First-principles data

B27 titanium monosilicide, -1% [001] uniaxial strain; r2SCAN; average volume per atom: 14.7 Å^3/atom
Mo₄TiTe₆Se₄ (space group P3m1, No. 156); r2SCAN+rVV10 (remark: doubtful: the average over energy may be far from the value at the Fermi level itself, and can even change the other way); electronic density of states near the Fermi level (within about 0.4 eV): 0.499 states/eV per atom
ordered Ga₁.₅Al₀.₅O₃ (space group Cm, No. 8), +3% [100]/[010] shear strain; GFN1-xTB (tight binding); elastic strain energy: 2.407 meV per atom; shear component of the stress tensor: 2.323 GPa
PbSnAs2 (space group R3m), at 1 GPa; LDA; average volume per atom: 31.5 Å^3/atom
barium nickel fluoride (space group Cmc2₁, No. 36); PBEsol; maximum site-projected spin moment: 1.638 μ_B; vs experiment: ordered moment = 2 μB (for Ni, approximate, moments along b)
LaMg₇ (space group P4/mmm, No. 123), biaxially strained by -1% in the (001) plane; SevenNet-l3i5 (machine-learned potential); lowest ω_opt(Γ) (< 0 if imaginary): 83.75 1/cm
MoW₅ (space group Cmmm, No. 65), -1% [100] uniaxial strain; PBE; calculated E_gap: 0.00 eV
smithsonite (ZnCO3) (space group R-3c); PBEsol; average volume per atom: 9.3 Å^3/atom; vs experiment: volume = 9.39 Å³/atom (diffraction)
GaIrLi₂ (space group F4̄3m, No. 216); PBEsol; electronic density of states near the Fermi level (within about 0.2 eV): 0.290 states/eV per atom; average electron speed at the Fermi level: 8.300 10⁵ m/s
dimolybdenum phosphide (space group I4₁/amd, No. 141); LAK; electronic density of states near the Fermi level (within about 0.2 eV): 1.271 states/eV per atom
Ni₄WNb₃Si₄ (space group Pm, No. 6); PBEsol; average volume per atom: 13.0 Å^3/atom
Cd4MgSe5 (space group I-4m2); PBEsol+D3(BJ); C13: 50.23 GPa; C33: 64.30 GPa; C44: 20.60 GPa; ν (Hill average): 0.384; polycrystalline longitudinal elastic wave velocity vl: 3.761 km s⁻¹; transverse acoustic velocity vT in polycrystalline form: 1.632 km s⁻¹